DFT results

Compound  Space group  Case  experimental value  Theory  Remark  Result
Sn2CuO3  P4/nmm, tetragonal  -  -  DFT-PBEsol  doubtful: it includes the strain energy of another functional's geometry  E_form -1.04 eV/atom
ScGeSbTe4  F222, orthorhombic  ordered F222 structure  -  DFT-PBEsol  -  unit cell dimension a 8.362 angstrom; cell length b 8.375 angstrom; lattice constant c 11.71 angstrom; ρ_calc 6.072 g/cc; mean nearest-neighbour (NN) spacing 2.919 angstrom
WMoO6  -  sheet, +1.6% biaxial strain in its plane  -  DFT-PBEsol  doubtful  electron band mass 0.70 m_0
Sb2O5  P21/c, monoclinic  -  Sb2O5 (C2/c): density = 6.7 g/cm³  DFT-r2SCAN  -  unit cell dimension a 9.792 angstrom; cell length b 4.848 angstrom; lattice constant c 7.208 angstrom; ρ_calc 6.706 g/cc; mean nearest-neighbour (NN) spacing 1.939 angstrom; conventional unit-cell parameter β 110.5 °
Ga3AlO6  R3  +2% biaxial strain in the (0001) plane, other dimensions held  -  DFT-PBE  -  mean nearest-neighbour (NN) spacing 1.956 angstrom; minimum distance from Al to its nearest neighbors 1.929 angstrom; longest Al bond length in the first coordination shell 2.013 angstrom
MgAg2SiTe4  Ama2, orthorhombic  -  -  DFT-PBE  doubtful  density of states within about 0.4 eV of the Fermi energy 0.318 states/eV per atom
Ge3As4  P-43m, cubic  -  -  PET-OMat-S (machine-learned potential)  -  longitudinal wave velocity of the polycrystalline aggregate 3.945 km/s; transverse sound velocity vt of the polycrystalline aggregate 2.354 km/s; elastic-constant Debye temperature TD 268.2 K
Ta3NbC4  Pmm2  +0.5% uniaxial strain along [001]  -  DFT (LDA)  -  density of states within about 0.2 eV of the Fermi energy 0.791 states/eV per atom; strain energy 0.410 meV atom⁻¹; uniaxial stress σ (positive in tension) 2.327 GPa
ordered Sn0.5Ge0.25Si0.25  R3m, rhombohedral  under biaxial strain of +3.6% in the (0001) plane  -  GFN1-xTB (tight binding)  -  average volume per atom 28.9 Å^3/atom
ordered La2Hf0.5Ti1.5O7  R-3m, rhombohedral  under biaxial strain of -2.4% in the (0001) plane  -  DFT-PBE  -  relative change in the (0001) interplanar spacing 2.170 %
FeCoNi2B4  Pmm2, orthorhombic  -  -  DFT-PBE  -  longest Fe bond length in the first coordination shell 2.145 angstrom
ordered BiSbS1.5Se1.5  R3m, rhombohedral  uniaxial strain ε = +0.5% along [1-100]  -  revPBE+D3  -  electron band mass 0.20 m_0
β-Zn2V2O7  C2/m, monoclinic  -3.6% strain along [100], no Poisson relaxation  -  DFT-r2SCAN  -  calculated minimum direct energy gap 2.366 eV
beta-quartz SiO2  -  under biaxial strain of +2% in the (0001) plane  SiO2 (amorphous): electron mass = 0.5 m_e (film, tunnelling effective mass, thermally grown thin oxide, Fowler-Nordheim tunnelling)  DFT-PBEsol  -  electron band mass 0.52 m_0
Gd2TiAlO6  P4/mmm, tetragonal  -  -  SevenNet-l3i5 (machine-learned potential)  -  average volume per atom 11.2 Å^3/atom
Rb2Te  P63/mmc, hexagonal  pressurized to 3 GPa  -  DFT (LDA)  -  electron band mass 0.23 m_0
ZnO  -  -  a = 3.25, c = 5.2 Å, density = 5.68 g/cm³ (zincite, specific gravity)  DFT-PBEsol  -  unit cell dimension a 3.231 angstrom; lattice constant c 5.216 angstrom; ρ_calc 5.730 g/cc; mean nearest-neighbour (NN) spacing 1.970 angstrom; minimum distance from O to its nearest neighbors 1.970 angstrom; longest O bond length in the first coordination shell 1.977 angstrom
In  P63/mmc  -  In (I4/mmm): volume = 26.02 Å³/atom (diffraction)  DFT-PBEsol  -  average volume per atom 25.3 Å^3/atom
GeO2  I41/amd, tetragonal  -  -  DFT-PBE  -  energy relative to the P6222 phase -3.35 meV atom⁻¹
ordered In0.75Ga0.25Te  -  atomically thin sheet  -  BLYP  -  calculated minimum direct energy gap 1.365 eV
Cs2HF  R-3m, rhombohedral  uniaxial strain ε = +1.2% along [0001]  -  PET-OMAD-S+D3(BJ) (machine-learned potential)  without LO-TO splitting  highest-frequency Γ mode without LO–TO splitting 642 cm-1
SnGe  P-6m2  -  -  DFT-PBEsol  -  density of states within about 0.2 eV of the Fermi energy 0.052 states/eV per atom
CaCu5-type LaCu5  -  -  -  WC  -  density of states within about 0.2 eV of the Fermi energy 0.656 states/eV per atom
In2AlN3  P63mc, hexagonal  -  -  MACE-MPA-0 (machine-learned potential)  without LO-TO splitting  highest-frequency Γ mode without LO–TO splitting 719 cm-1